Calculated properties

* RuIr4 [I4/m, no. 87], (1 1 0) surface plane, 12.8 Å thick layer: r2SCAN meta-GGA E_surf 3.45 J/m2
* Pt4Au4MgAg7 [R3m, no. 160]: BEEF-vdW (remark: doubtful: it includes the strain energy of another functional's geometry) mixing energy relative to PtAuAg2 and PtAuMg2 in the R-3m structure -18.29 meV atom⁻¹
* GeSi11 [C222, no. 21], antimony substitutional on germanium (Sb_Ge), 1 of 4 replaced: r2SCAN meta-GGA calculated max. energy gap near E_F 0.721 eV, calculated gap between the highest occupied and lowest unoccupied levels 0.000 eV
* Sc2PtSn [P4/mmm, no. 123]: PET-OMAD-S (machine-learned potential) volume 19.7 Å3/atom
* Cu2AgSn3Sb3 [R3, no. 146]: DFT-LDA volume 22.6 Å3/atom
* CaCoF4 [I41/a, no. 88], (0 0 1) surface plane, 8.2 Å thick layer: r2SCAN+rVV10 maximum atom-resolved spin moment 2.631 μB
* Sr2MgS2I2 [I4/mmm]: MACE-MPA-0 (machine-learned potential) shear modulus (VRH average) 17.11 GPa, E_Hill 44.22 GPa, elastic stiffness constant C11 68.37 GPa, elastic stiffness constant C12 31.07 GPa, elastic stiffness constant C13 17.48 GPa, elastic stiffness constant C33 55.68 GPa
* CaSnO3 [Pnma, no. 62], phosphorus substitutional on oxygen (P_O) (next to 2 Ca and 2 Sn), 1 of 24 replaced: HSE06 hybrid DFT calculated max. energy gap near E_F 2.066 eV, calculated gap between the highest occupied and lowest unoccupied levels 2.066 eV, net spin magnetization integrated over the cell 1 μB, maximum atom-resolved spin moment 0.498 μB; vs experimental value: undoped CaSnO3 (perovskite, Pnma): optical gap 4.44 eV
* CoNi [Pmmn, no. 59], neutral cobalt-site vacancy (V_Co) (next to 4 Co and 8 Ni), 24-atom host supercell, Ni-rich regime: rMS-RPBEl (remark: doubtful: it includes the strain energy of another functional's geometry) E_f 1.95 eV
* HfSe3 [P21/m, no. 11], carbon substitutional on selenium (C_Se) (site 1 of 3), 1 of 24 replaced: r2SCAN+D3(BJ) substitution energy E_sub 3.77 eV
* Zr3Pt2PdAlIn2 [Amm2, no. 38]: HSE06 hybrid DFT density of states within about 0.4 eV of the Fermi energy 0.260 states/eV per atom
* TiPt5 [Cmmm, no. 65]: PET-MAD-S 1.6 (machine-learned potential) softest optical mode frequency at q = 0 (negative if unstable) 84.78 cm⁻¹
* Li2MgZrSe2S2 [P2/m]: PET-MAD-S 1.6 (machine-learned potential) shear modulus (VRH average) 33.14 GPa, E_Hill 81.39 GPa, max. Γ phonon freq. (computed cell) 363.5 cm⁻¹, mixing energy relative to Li2MgZrSe4 and Li2MgZrS4 in the P2/m structure 18.05 meV atom⁻¹, Voigt-Reuss-Hill Poisson ratio ν_VRH 0.228, polycrystalline P-wave velocity 4.988 km s⁻¹
* Sc2IrCu [Fm-3m, no. 225], neutral copper-site vacancy (V_Cu), supercell of 32 atoms: r2SCAN+SOC density of states within about 0.4 eV of the Fermi energy 0.553 states/eV per atom
* Rb3RhF6 [P-1, no. 2]: DD-RSH-CAM calculated max. energy gap near E_F 9.711 eV, calculated gap between the highest occupied and lowest unoccupied levels 9.711 eV
* AlN [F-43m], Mo substituting for Al, 1 in 16: HSE06 hybrid DFT (remark: doubtful: the moment doesn't fit the electron count, so bands are partly filled on this k-mesh) calculated max. energy gap near E_F 1.908 eV, calculated gap between the highest occupied and lowest unoccupied levels 0.000 eV, net spin magnetization integrated over the cell 2.25 μB, maximum atom-resolved spin moment 1.819 μB; vs experimental value: undoped AlN (zincblende, F-43m): band gap 5.34 eV
* ordered Zr0.5Ti0.5S2 [P2/m, no. 10]: HSE06+D3 calculated E_gap 1.08 eV
* Ga3AlN3P [Pm, no. 6], arsenic substitutional on nitrogen (As_N) (site 1 of 3), 1 of 12 replaced: r2SCAN meta-GGA substitution energy E_sub 2.20 eV
* FeIrPt6 [I4/mmm, no. 139], (1 0 0) surface plane, 3.9 Å thick layer: r2SCAN meta-GGA magnetic moment per atom 0.52 μ_B/atom
* Ir4Ni4Pd [I4/mmm, no. 139]: DFT (PBEsol) density of states within about 0.4 eV of the Fermi energy 1.476 states/eV per atom, spin polarization ratio near the Fermi energy -6.76 %, maximum atom-resolved spin moment 0.338 μB, mixing energy relative to Ir4Ni5 and Ir4Pd5 in the I4/mmm structure 40.18 meV atom⁻¹
* LiNb3O8 [P21/m, no. 11], zinc substitutional on lithium (Zn_Li), 1 of 4 replaced: HSE06 hybrid DFT calculated max. energy gap near E_F 3.920 eV, calculated gap between the highest occupied and lowest unoccupied levels 0.000 eV; vs experimental value: undoped LiNb3O8 (P21/c): band gap 3.76 eV (powder, diffuse reflectance)
* ikunolite (Bi4S3), phosphorus substitutional on sulfur (P_S) (6-fold site), 1 of 12 replaced: rVV10 substitution energy E_sub 1.13 eV
* Y3Pt2Au3 [P31m], Lu substituting for Y, 1 in 9: DFT (PBEsol) lattice parameter a 7.239 Å, length of lattice vector c 3.639 Å, ⟨d_NN⟩ (dopant site, 10-fold coordination) 3.006 Å, volumetric strain based on volume per atom -0.525 %
* Sc2Ag2C [R-3m, no. 166], (10-11) surface plane, 11.2 Å thick layer: r2SCAN meta-GGA density of states within about 0.2 eV of the Fermi energy 0.492 states/eV per atom